Calculated properties

## FeSn2 in Fmmm, Mn substituting for Sn (site 2 of 2), 1 in 24
MACE-MPA-0 (machine-learned potential) results
substitution energy: 0.49 eV

## ZnGaSnSb3 in Imm2, (100) surface, 8.8 Å film
HSE results
remark: doubtful: it includes the strain energy of another functional's geometry
surface formation energy: 0.54 J/m2

## In2NAs in Pmc21, #26, neutral missing indium atom (site 1 of 2), 32-atom cell, from the pure elements
WC results
remark: doubtful: it includes the strain energy of another functional's geometry
energy of formation: 3.26 eV

## TaMo7 in R-3m, (10-10) surface, 6.4 Å film
r²SCAN+D3(BJ) results
remark: doubtful: it includes the strain energy of another functional's geometry
surface formation energy: 3.82 J/m2

## RuAgO4 in C2/c, Co substituting for Ru, 1 in 4
TM results
remark: doubtful: it includes the strain energy of another functional's geometry
substitution energy: 1.65 eV

## HfSHBr in R3m, #160, 2D sheet, 1 layer
GGA-PBEsol results
remark: doubtful
electron affinity: 4.19 eV

## ordered Hf2Ge0.5Si0.5(101) surface in P4/mcc, #124, 10.2 Å film
HSE results
work function Φ: 3.44 eV

## BaIrPtO6 in P312, #149, neutral missing oxygen atom, 27-atom cell
GGA-PBEsol results
remark: doubtful: the moment doesn't fit the electron count, so bands are partly filled on this k-mesh
electronic density of states near the Fermi level (within about 0.4 eV): 0.626 states/eV per atom
degree of spin polarisation around EF: 3.70 %
total spin moment per cell: 2.897 Bohr magnetons
maximum local spin moment: 0.659 Bohr magnetons

## SnSSe in C2/m, sheet, 2 layers
HSEsol results
calculated band-gap energy: 1.58 eV
experimental value: SnSSe (alloy, P-3m1): band gap 1.59 eV (nanostructure, diffuse reflectance)

## Ca2Bi2Se5 in P-3m1, #164, bismuth-site magnesium, 1 in 8
OFR2 results
remark: doubtful: it includes the strain energy of another functional's geometry
substitution energy: -0.73 eV

## YRhPO(100) surface in P4/nmm, #129, 11.7 Å film
r²SCAN results
surface formation energy: 1.24 J/m2

## W2TiMoS8 in Pmm2, #25, sulfur-site oxygen (next to 2 Mo and 1 W), 1 in 32
HSE06+D3(BJ) results
electronic density of states near the Fermi level (within about 0.4 eV): 0.161 states/eV per atom

## VPdAu(110) surface in I4mm, #107, 9.7 Å film
GGA-PBEsol results
work function Φ: 4.79 eV

## CoNi3Cu4 in Cmm2, #35
r²SCAN results
cell parameter a: 5.037 Å
length of lattice vector b: 6.997 Å
c lattice constant: 5.011 Å

## LaSeO3F(010) surface in P-1, #2, 13.4 Å film
DFT-LDA results
remark: doubtful: it includes the strain energy of another functional's geometry
surface formation energy: 0.70 J/m2

## Eu2PI in R-3m, (11-20) surface, 6.4 Å film
HSE results
remark: doubtful
calculated band-gap energy: 0.77 eV